First-principles data

Compound, Space group, Case, Theory, Remark, Formation energy [eV/atom], lab value
vacancy-ordered double perovskite SnRb₂Cl₆, -, -, LDA, doubtful: it includes the strain energy of another functional's geometry, -1.69, "formation enthalpy = -1.761 eV/atom (powder, 298 K, solution calorimetry)"
Cr3S4-type FeTi2S4, C2/m, -, PBE, -, -1.15, -
orthorhombic GaAlIn₂P₃As, Pmm2, -, PBE, -, -0.34, -
monoclinic AgKSb₂S₄, C2, -, PBE, -, -0.43, -
orthorhombic AlInN₂, Pmn2₁, -, SevenNet-0 (machine-learned potential), -, -0.63, -
rhombohedral VInC₂, R3m, -, PET-OMat-S (machine-learned potential), -, 0.65, -
rhombohedral MoSiC₂, R3m, -, PBE, -, 0.25, -
orthorhombic WVSi₄, Cmmm, -, PBEsol, -, -0.49, -
monoclinic WSnO₅, Pm, -, PBEsol, -, -1.85, -
trigonal CdSiNSb, P3m1, -, PBEsol, doubtful: it includes the strain energy of another functional's geometry, 0.08, -
tetragonal Co₈Mo₃Nb, P-4m2, -, PBE, -, -0.02, -
cubic TiZrSrBaO₆, F-43m, -, SevenNet-l3i5 (machine-learned potential), -, -3.16, -
trigonal SnSi₂Ge₃, P3m1, -, WC, doubtful: it includes the strain energy of another functional's geometry, 0.07, -
monoclinic Si₈GeC₃, Pm, -, PBEsol, -, 0.35, -
Al3P2As, Cm, -, PBE+D3(BJ)+SOC, doubtful: it includes the strain energy of another functional's geometry, -0.51, -
MoWTe₂Se₂, -, 2D sheet, PET-MAD-S 1.6 (machine-learned potential), -, -0.41, -
monoclinic AlGa₂Li₃O₆, C2/m, -, PBE, doubtful: it includes the strain energy of another functional's geometry, -2.17, -
monoclinic TaZr₂HfS₈, P2, "2D sheet, 1L", MACE-MPA-0 (machine-learned potential), doubtful: it includes the strain energy of another functional's geometry, -1.40, -
monoclinic TiZrHf₂O₈, P2, -, MACE-MPA-0 (machine-learned potential), -, -3.53, -
orthorhombic Cu₇Pd, Pmmm, -, LDA, -, -0.03, -
monoclinic Ga₅InAsP₂Sb₃, Cm, -, LDA, doubtful: it includes the strain energy of another functional's geometry, -0.18, -
monoclinic Sn₄S₃Se, Pm, "2D sheet, 1L", rev-vdW-DF2, -, -0.49, -
tetragonal WGeSi, I4mm, -, PBEsol, doubtful: it includes the strain energy of another functional's geometry, -0.21, -
orthorhombic Cr₂PAs, Pmn2₁, -, PW91, doubtful: it includes the strain energy of another functional's geometry, -0.32, -
HfTaTiRuO8, P-1, -, r²SCAN, -, -2.89, -
tetragonal YOCl, P4/nmm, -, LDA, doubtful: it includes the strain energy of another functional's geometry, -3.58, "formation enthalpy = -1005 kJ/mol (powder, 298 K, solution calorimetry in 4 N HCl)"
rhombohedral In₄Se₃S, R3m, -, r²SCAN+rVV10, -, -0.67, -
wurtzite SiGe, -, -, MACE-MPA-0 (machine-learned potential), -, 0.03, -
monoclinic PbSn₂Si, P2₁/m, -, LDA, doubtful: it includes the strain energy of another functional's geometry, 0.19, -
Ge3C, P3m1, -, PET-MAD-S 1.6 (machine-learned potential), -, 0.56, -
monoclinic NbTaAs₂P₂, Cm, -, PBEsol, -, -0.66, -
orthorhombic Ti₆ZrHfO₁₆, Pmmm, -, MACE-MPA-0 (machine-learned potential), -, -3.26, -